First-principles data

Crystal & Symmetry & Case & Functional & Remark & Result & measured \\
\hline
FeNi & Pmmn & on the lattice of PdNi & GGA-PBEsol & - & average distance from each atom to its closest neighbor 2.550 Å; ⟨d$_{NN}$⟩ (Fe site, 12-fold coordination) 2.626 Å & - \\
Ba$_{3}$SrTaNbO$_{9}$ & P3m1 & - & HSE06@PBE & - & calculated minimum direct band gap 5.112 eV & - \\
wurtzite aluminum nitride & - & - & PBE0@PBE & - & calculated bandgap 6.2 eV & band gap = 6.2 eV (adamantine, 300 K) \\
Mg$_{4}$Zn$_{3}$O$_{7}$ & R$\bar{3}$m & +3% uniaxial strain along [1-100], other dimensions held & r2SCAN meta-GGA & - & average distance from each atom to its closest neighbor 2.122 Å; distance from zinc to the closest atom in its first coordination shell 2.136 Å; maximum distance from Zn to its first-shell neighbors 2.181 Å & - \\
Pt5SSe6Te3 & P3m1 & - & r²SCAN+D3(BJ) & - & formation enthalpy -0.4 eV per atom & - \\
Zn$_{2}$SeTe & P3m1 & at 6 GPa & MACE-MPA-0 (machine-learned potential) & without LO-TO splitting & highest phonon wavenumber at q = 0 (without LO–TO splitting) 233 cm⁻¹ & - \\
Zr2GeSiO8 & Pmmm & - & rigid-ion Morse (force field) & - & V/N 11 A^3/atom & - \\
B$_{2}$PAs & P$\bar{4}$m2 & - & GFN1-xTB (tight binding) & - & bulk elastic modulus 157 GPa & - \\
La3ScO6 & Cm & - & MACE-MPA-0 (machine-learned potential) & - & bulk elastic modulus 108 GPa & - \\
m-zirconia & - & +2% uniaxial strain along [010], other dimensions held & GGA-PBEsol & doubtful & strain energy per atom 5.192 meV/atom & - \\
TaVS$_{2}$Se$_{2}$ & P3m1 & - & r²SCAN+rVV10 & - & DOS near E$_{F}$ (about ±0.2 eV) 0.435 states/eV per atom; spin polarisation near the Fermi level 11.44 %; largest single-site spin moment (m$_{max}$) 1.066 μ_B & - \\
In$_{2}$Al$_{2}$P$_{3}$Sb & Amm2 & - & PET-OMat-S (machine-learned potential) & - & bulk elastic modulus 59 GPa & - \\
B1 indium nitride & - & on the lattice of ZrN & PET-MAD-S 1.6 (machine-learned potential) & - & bulk elastic modulus 218 GPa & InN (rock-salt, Fm-3m): bulk modulus = 163 GPa (high-pressure phase, zero-pressure value, energy-dispersive XRD) \\
GeSi$_{2}$O$_{6}$ & C2 & +2.4% uniaxial strain along [100], other dimensions held & DFT-LDA & - & strain energy per atom 1.674 meV/atom; σ$_{uniaxial}$ (tensile > 0) 1.890 GPa & - \\
Ca2NbSnO6 & P4/mmm & - & GGA-PBEsol & - & V/N 13 A^3/atom & - \\
Ti$_{2}$ZrMoSi$_{4}$ & Pm & - & DFT-LDA & - & calculated bandgap 0.0 eV & - \\
cubic cadmium fluoride & - & - & GGA-PBE & - & lattice parameter a 5.489 Å; ρ$_{calc}$ 6.042 g/cc; average distance from each atom to its closest neighbor 2.377 Å & a = 5.39 Å (cF12), density = 6.33 g/cm³ (298 K) \\
SnSSe & R3m & - & GGA-PBEsol & - & V/N 25 A^3/atom & - \\
CoPtNi2Si4 & Pm & -0.8% uniaxial strain along [100] & GGA-PBE & - & V/N 13 A^3/atom & - \\
TaNb$_{2}$AsO$_{10}$ & Pm & at 16 GPa & r2SCAN meta-GGA & - & lattice parameter a 3.788 Å; b-axis lattice constant 3.662 Å; length of lattice vector c 12.43 Å; ρ$_{calc}$ 5.796 g/cc; average distance from each atom to its closest neighbor 1.811 Å; distance from tantalum to the closest atom in its first coordination shell 1.853 Å & - \\
CrMoN$_{2}$ & P4/mmm & - & WC & - & net magnetic moment μ 0.5 μB/atom & - \\
Ag2As2S3Te3 & Cm & - & MACE-MPA-0 (machine-learned potential) & - & minimum optical phonon frequency ω$_{min}$ at the Γ point (imaginary modes negative) 13.09 cm⁻¹ & - \\
breithauptite (nickel antimonide) & P6$_{3}$/mmc & -1% uniaxial strain along [0001] & MACE-MPA-0 (machine-learned potential) & without LO-TO splitting & highest phonon wavenumber at q = 0 (without LO–TO splitting) 256 cm⁻¹ & - \\
cubic barium stannate & Pm$\bar{3}$m & -0.5% uniaxial strain along [001] & rigid-ion Morse (force field) & - & strain energy per atom 0.240 meV/atom; σ$_{uniaxial}$ (tensile > 0) -1.100 GPa & - \\
Ti$_{8}$C$_{5}$ & R$\bar{3}$m & - & revPBE & - & DOS near E$_{F}$ (about ±0.4 eV) 0.515 states/eV per atom & - \\
Co$_{2}$Ru$_{2}$GeSi$_{3}$ & Pm & - & SevenNet-l3i5 (machine-learned potential) & - & V/N 13 A^3/atom & - \\
Al$_{5}$PAs$_{4}$ & I$\bar{4}$ & -3% biaxial strain in the (001) plane & GGA-PBE & - & minimum optical phonon frequency ω$_{min}$ at the Γ point (imaginary modes negative) 113.1 cm⁻¹ & - \\
indium oxide & Fdd2 & - & GGA-PBE & - & ρ$_{calc}$ 7.213 g/cc; b-axis lattice constant 15.14 Å; length of lattice vector c 3.219 Å & In2O3 (phase not stated): density = 7.179 g/cm³ (cubic) \\
CdNiVO4 & Cmcm & - & PBE+U & - & V/N 13 A^3/atom & - \\
NaInSi$_{2}$O$_{6}$ clinopyroxene & - & - & GGA-PBEsol & - & formation enthalpy -2.4 eV per atom & - \\
PbCdSTe & P4/mmm & at 2 GPa & GGA-PBE & - & V/N 28 A^3/atom & - \\
LaScO3 & P3m1 & - & GGA-PBE & - & calculated minimum direct band gap 3.889 eV & LaScO3 (Pnma): band gap = 6.0 eV (onset of optical conductivity) \\